Computed values

[RPBE] FeB-type TiSi(001) slab, 9.9 Å thick film: average DOS within approximately ±0.2 eV of the Fermi level = 0.831 states/eV per atom
[DFT (PBEsol)] Ga3Al2P5 [#8]: unit cell dimension a = 6.668 Å, b-axis length = 3.863 Å, c lattice constant = 15.87 Å, crystallographic density D_x = 3.430 g cm⁻³, average distance from each atom to its closest neighbor = 2.357 Å, Ga–neighbour distance averaged over the 4 closest atoms = 2.358 Å
[r²SCAN+rVV10] SiO2 [#198], neutral vacancy on the O sublattice (V_O) (site 2 of 2), cell size N_atoms = 24: theoretical largest spacing between adjacent energy levels near the Fermi level = 6.018 eV, theoretical HOMO-LUMO energy gap ΔE_HL = 6.018 eV [measured: undoped SiO2 (quartz, P3121): band gap 9.0 eV (approximate)]
[DFT (PBEsol)] MgZnSe2(11-20) slab [#156], 6.1 Å thick film: surface energy σ = 0.43 J m⁻²
[r²SCAN+rVV10] Ta2TiMoS8 [#25], neutral Mo-on-Ta antisite defect (Mo_Ta) (site 2 of 2), relative to the pure elements, supercell of 24 atoms (remark: doubtful: it includes the strain energy of another functional's geometry): ΔE_f = 0.62 eV
[DFT-LDA] Cd3HgTe4 [#8]: theoretical bandgap energy = 0.24 eV [measured: Cd0.75Hg0.25Te (alloy, F-43m): optical gap 1.03 eV (film, electrodeposited, annealed at 300 C, optical absorption)]
[PBE+D4] In2Al2Se3Te3 [Pm] (remark: doubtful: it includes the strain energy of another functional's geometry): formation energy per atom = -0.51 eV/atom
[DFT-LDA] NbMoS4 [#51], Sb-on-Nb substitution (Sb_Nb), site fraction 1/4: average DOS within approximately ±0.4 eV of the Fermi level = 0.389 states/eV per atom
[DFT-LDA] SrAlSiH [#156]: theoretical bandgap energy = 0.49 eV [measured: band gap 0.63 eV (powder, optical absorption)]
[DFT-LDA] InAl2N2As [P3m1] (remark: doubtful: it includes the strain energy of another functional's geometry): formation energy per atom = -0.61 eV/atom
[DFT (r2SCAN)] LaB6(110) slab [#221], 11.7 Å thick film: average distance from each atom to its closest neighbor = 1.866 Å, film thickness (nucleus to nucleus) = 10.52 Å, closest atom–atom distance = 1.662 Å
[PBE0] InGaAl4As6 [P2]: theoretical largest spacing between adjacent energy levels near the Fermi level = 2.755 eV, theoretical HOMO-LUMO energy gap ΔE_HL = 2.755 eV